Formation energy, by material and method

α-quartz GeO2 (P3221): calculated: PBEsol -1.661 eV/atom; r²SCAN -1.76 eV/atom; PBE -1.585 eV/atom; MACE-MPA-0 (machine-learned potential) -1.79 eV/atom; LDA -1.895 eV/atom | expt.: -550 kJ/mol, or -1.9 eV/atom (formation enthalpy, 298 K, thermochemical tables); -131.7 kcal/mol, or -1.904 eV/atom (formation enthalpy, quartz type)
LiGa (Fd-3m): calculated: r²SCAN -0.365 eV/atom; PBE -0.327 eV/atom; PBEsol -0.342 eV/atom; SevenNet-l3i5 (machine-learned potential) -0.319 eV/atom; LDA -0.386 eV/atom | expt.: -69 kJ/mol, or -0.36 eV per atom (formation enthalpy, by direct reaction calorimetry)
tetragonal BaMoO4: calculated: BLYP -2.75 eV/atom; HSE06 -2.578 eV/atom; PBEsol -2.608 eV/atom; PBE -2.583 eV/atom; r²SCAN -2.762 eV/atom | expt.: -370 kcal/mol, or -2.67 eV/atom (formation enthalpy, 298 K)
YbC2 (I4/mmm): calculated: r²SCAN -0.286 eV/atom; r2SCAN+rVV10 -0.313 eV/atom | expt.: -17.9 kcal/mol, or -0.259 eV/atom (formation enthalpy, 298.15 K)
epsilon-Fe2O3: calculated: r2SCAN+U -1.669 eV/atom; HSE06 -1.733 eV/atom; r2SCAN+U+rVV10 -1.675 eV/atom | expt.: -797.9 kJ/mol, or -1.654 eV/atom (formation enthalpy, acid solution calorimetry)
NH4OCN (P4/nmm): calculated: r2SCAN+rVV10 -0.524 eV/atom | expt.: -72.75 kcal/mol, or -0.3943 eV/atom (formation enthalpy, single crystal, 298 K)
double perovskite Cs2NaLuCl6: calculated: PBEsol -2.188 eV/atom; r2SCAN+rVV10 -2.524 eV/atom | expt.: -2390 kJ/mol, or -2.48 eV/atom (formation enthalpy, ideal cryolite (elpasolite), cubic, single crystal, 298 K, solution calorimetry with thermochemical cycle)
SrHfO3 (Pnma): calculated: PBEsol -3.471 eV/atom; r²SCAN -3.652 eV/atom; PBE -3.33 eV/atom; HSE06 -3.459 eV/atom; LDA -3.711 eV/atom | expt.: -1784 kJ/mol, or -3.697 eV/atom (formation enthalpy, 298 K, Kubaschewski's thermochemical tables)
CdO (Fm-3m): calculated: PBE0 -1.051 eV/atom; r²SCAN -1.257 eV/atom; PBEsol -1.07 eV/atom; HSE06 -1.034 eV/atom; PBE -1.015 eV/atom | expt.: -61 kcal/mol, or -1.32 eV/atom (formation enthalpy, NaCl structure)
Rb2WBr6 (Fm-3m): calculated: HSE06 -1.104 eV/atom; PBE -1.127 eV/atom; PET-OMat-S (machine-learned potential) -1.214 eV/atom; PBEsol -1.174 eV/atom; r²SCAN -1.308 eV/atom | expt.: -1106 kJ/mol, or -1.274 eV/atom (formation enthalpy, single crystal, 298 K)
rock-salt KH: calculated: r²SCAN -0.292 eV/atom; PET-MAD (a learned potential that was trained on r2SCAN), at its own relaxed structure and not DFT's -0.311 eV/atom; HSE06 -0.227 eV/atom; LDA -0.316 eV/atom; PBE -0.201 eV/atom | expt.: -57.7 kJ/mol, or -0.299 eV/atom (formation enthalpy, fcc)
Na2W2O7 (Cmce): calculated: LDA -2.398 eV/atom; PBE -2.188 eV/atom; PBEsol -2.192 eV/atom; r²SCAN -2.338 eV/atom; HSE06 -2.165 eV/atom | expt.: -2401 kJ/mol, or -2.262 eV/atom (formation enthalpy); -574.8 kcal/mol, or -2.266 eV/atom (formation enthalpy, 298 K); -2485 kJ/mol, or -2.341 eV/atom (formation enthalpy)
Na2S2O3 (P21/c): calculated: r²SCAN -1.585 eV/atom | expt.: -1123.7 kJ/mol, or -1.6638 eV/atom (formation enthalpy, 298 K); -1117 kJ/mol, or -1.654 eV/atom (formation enthalpy, monoclinic, 298 K); -1123 kJ/mol, or -1.6627 eV/atom (formation enthalpy, 298 K)
CaSeO4·2H2O (C2/c): calculated: r2SCAN+rVV10 -1.47 eV/atom; PBEsol -1.435 eV/atom; TPSS -1.291 eV/atom; r²SCAN -1.45 eV/atom; MACE-MPA-0 (machine-learned potential) -1.52 eV/atom | expt.: -407.9 kcal/mol for CaSeO4(H2O)2, or -1.474 eV/atom (formation enthalpy, 298 K)
srebrodolskite (Ca2Fe2O5): calculated: LDA -2.337 eV/atom; PBE -2.082 eV/atom; r²SCAN -2.422 eV/atom; PBEsol -2.131 eV/atom; PBE0 -2.384 eV/atom | expt.: -2124.2 kJ/mol, or -2.4462 eV/atom (formation enthalpy, 298 K); -511.3 kcal/mol, or -2.4636 eV/atom (formation enthalpy, 298 K); -2133.8 kJ/mol, or -2.4573 eV/atom (formation enthalpy, 298 K)
NaHSO4·H2O (Cc): calculated: r2SCAN+rVV10 -1.482 eV/atom; PBEsol -1.456 eV/atom; PBE -1.358 eV/atom; r²SCAN -1.448 eV/atom; MACE-MPA-0 (machine-learned potential) -1.54 eV/atom | expt.: -1421.7 kJ/mol for NaHSO4(H2O), or -1.4735 eV/atom (formation enthalpy, 298.15 K)